Computed values

Within vdW-DF2, Cs3CrO8 (I-42m) is found to have a cell volume per atom of 19.4 Å3/atom.
La2PdPtGe2N2 (P-4m2) was studied in DFT (PBEsol), where its cell volume per atom equals 17.2 Å3/atom.
Within r2SCAN meta-GGA, VSe (P6_3/mmc) (-2.4% (10-10) biaxial strain) (remark: not the ground state) is found to have a cell volume per atom of 18.7 Å3/atom. When unstrained VSe (P63/mmc) is measured, the volume is 16.59 Å³/atom (diffraction).
FeCN2 (P-6m2) was studied in SevenNet-l3i5 (machine-learned potential), where its cell volume per atom equals 10.5 Å3/atom. In the lab, FeCN2 (P63/mmc) shows a volume of 10.87 Å³/atom (293 K, diffraction).
Within DFT (PBEsol), Zr4Co4AlGa (C2/m) is found to have a cell volume per atom of 15.4 Å3/atom.
Within SG4, In2Ga5P5Sb2 (R3m) is found to have a cell volume per atom of 23.8 Å3/atom.
Within PBEsol+D3(BJ), NaAlSi (P4/nmm) is found to have a cell volume per atom of 19.6 Å3/atom. In experiments on it, the volume is 21.03 Å³/atom (diffraction).
Within rVV10, C8H7Cl4N2O2 (P21/m) (at 4.5 GPa) is found to have a cell volume per atom of 10.1 Å3/atom. When C8H7Cl4N2O2 (P21/m) at ambient pressure is measured, the volume is 11.99 Å³/atom (100 K, diffraction).
Within DFT (PBEsol), Mn3Si4 (I4/mmm) ((100)-layered antiferromagnetic order) is found to have a cell volume per atom of 10.9 Å3/atom.
Within DFT (PBEsol), Cs2CeI6 (P-3m1) is found to have a cell volume per atom of 44.5 Å3/atom.
SrLaPt2P2 (P-3m1) (-2% (0001) biaxial strain) was studied in DFT (PBEsol), where its cell volume per atom equals 20.6 Å3/atom.
Within PBEsol+D3(BJ), ordered CdS0.25Te0.75 (P-43m) is found to have a cell volume per atom of 30.8 Å3/atom.
Within HSE06 hybrid DFT, Mg2ScNbO6 (Fm-3m) is found to have a cell volume per atom of 12.4 Å3/atom.
Pt3O8 (R-3) (+2% (0001) biaxial strain) was studied in DFT (PBEsol), where its cell volume per atom equals 10.8 Å3/atom.
Within r2SCAN meta-GGA, Co2Fe5Ni5 (C2/m) is found to have a cell volume per atom of 11.2 Å3/atom.
NiAsO2 (P1) ((110)-layered antiferromagnetic order) was studied in r2SCAN meta-GGA, where its cell volume per atom equals 12.8 Å3/atom.
Within DFT (PBEsol), PtSn3S6Se2 (C2) is found to have a cell volume per atom of 23.2 Å3/atom.
Ni6CuAgGa4 (I4/mmm) was studied in HSE06 hybrid DFT, where its cell volume per atom equals 12.2 Å3/atom.
Within DFT (PBEsol), YMn2C2 (I4/mmm) (spin-paired calculation) is found to have a cell volume per atom of 11.3 Å3/atom.
Mg6S5Se (C2/m) was studied in r2SCAN meta-GGA, where its cell volume per atom equals 18.0 Å3/atom.
Zr2HgAl (I4/mmm) was studied in r2SCAN meta-GGA, where its cell volume per atom equals 20.2 Å3/atom.
Within PET-OMat-S (machine-learned potential), BaCuAs (I41md) is found to have a cell volume per atom of 25.5 Å3/atom.
CsPdO6Br (P312) (+2.25% (11-20) biaxial strain) was studied in PET-OMat-S (machine-learned potential), where its cell volume per atom equals 17.6 Å3/atom.
Within r2SCAN+D3(BJ), C4H4O2 (P-1) (under 2 GPa) is found to have a cell volume per atom of 8.7 Å3/atom. As measured, C4H4O2 (P-1) at ambient pressure has a volume of 10.66 Å³/atom (190 K, diffraction).
Within PET-OMat-S (machine-learned potential), MnZn3S2Te2 (R-3m) is found to have a cell volume per atom of 20.4 Å3/atom.
BaSr3Au4Si4 (C2/m) was studied in vdW-DF2, where its cell volume per atom equals 27.6 Å3/atom.
Within DFT (PBEsol), Ti6Al2P (P-62m) is found to have a cell volume per atom of 15.8 Å3/atom.
MgCo2B2 (I4/mmm) was studied in HSE06 hybrid DFT, where its cell volume per atom equals 9.5 Å3/atom.
ordered Si0.5Ge0.5 (P3m1) was studied in HSE06 hybrid DFT, where its cell volume per atom equals 21.4 Å3/atom.
Ca2Cu6P5 (I4/mmm) (-2.4% biaxial strain in the (001) plane) was studied in r2SCAN meta-GGA, where its cell volume per atom equals 14.6 Å3/atom.
Within TM, CrPt4Au3 (I4/mmm) is found to have a cell volume per atom of 15.5 Å3/atom.
Within WC, Nb5Zn (P4/mmm) is found to have a cell volume per atom of 17.2 Å3/atom.